Computed values

## ScGaN2 (R-3m), (10-10) surface, 4.5 Å film
optB88-vdW results
remark: doubtful: it includes the strain energy of another functional's geometry
surface energy γ: 2.43 J/m^2

## SiO2 (P21)
SevenNet-0 (machine-learned potential) results
volume per atom: 15.7 Å³ per atom
measured: SiO2 (P3221): volume 12.56 Å³/atom (298 K, diffraction)

## Mn2Al2PbGe (P4mm), Mo substituting for Mn, 12.5% Mo
PBE+rVV10L results
electronic density of states near the Fermi level (within about 0.4 eV): 0.494 states/eV per atom
spin polarisation in the vicinity of the Fermi level: -23.02 %
total magnetization of the cell: 15 μB
maximum site-projected spin moment: 2.165 μB

## ThIrGa (P31m), Cu on the Ir site (next to 3 Ga and 6 Th), 1 of 9 replaced
PET-OMat-S (machine-learned potential) results
energy of substitution: 1.67 eV

## cubic perovskite BaTiO3
PBE results
volume per atom: 13.1 Å³ per atom
measured: volume 12.86 Å³/atom (diffraction)

## brucite (MgH2O2)
PBE+D3(BJ) results
lattice parameter a: 3.160 Å
cell length c: 4.605 Å
crystal density: 2.431 g/cm3
average nearest-neighbor distance ⟨dNN⟩: 1.203 Å
average interlayer distance d: 4.605 Å
measured: a = 3.131, c = 4.76 Å (brucite), density 2.39 g/cm³ (brucite)

## GdErV2O8 (I-4m2)
PBE results
net magnetization: 0.83 μ_B/atom

## TiNbSi4 (F222), Hf on the Ti site, 1 of 6 replaced
PBEsol results
energy of substitution: 0.25 eV

## Al4As3Sb (Pmm2)
rSCAN results
average electron effective mass: 0.25 m_e

## ordered AlP0.25As0.75 (Pm)
r²SCAN results
aggregate compressional wave velocity VP: 6.424 km/s
transverse elastic wave velocity in the polycrystal: 3.660 km/s
θD from elastic constants: 430.4 K

## ordered Sn0.125Ge0.625Si0.25 (P3m1), neutral Ge vacancy (site 4 of 5), 32-atom simulation cell, with respect to the elemental phases
SevenNet-l3i5 (machine-learned potential) results
E_form: 1.37 eV

## WC-type NbN (P-6m2), (11-20) surface, 10.3 Å film
LDA results
work function φ: 4.33 eV
measured: NbN (phase not stated): work function 3.92 eV

## rhombohedral CrCl3 (R-3), Mn substituting for Cr, 1 in 8
r²SCAN+rVV10 results
total magnetization of the cell: 1 μB
maximum site-projected spin moment: 3.720 μB

## Ge2SiN4 (Cc), neutral Ge antisite on the Si site, 28-atom simulation cell, with respect to the elemental phases
PBEsol results
E_form: 2.32 eV

## Bi2Se3, sheet
HSE06 results
theoretical maximum gap around the Fermi energy: 1.479 eV
theoretical ε(lowest unoccupied) − ε(highest occupied): 1.479 eV

## Zr3RhCu2 (Cmmm), (100) surface, 4.5 Å film
PBE results
electronic density of states near the Fermi level (within about 0.2 eV): 1.390 states/eV per atom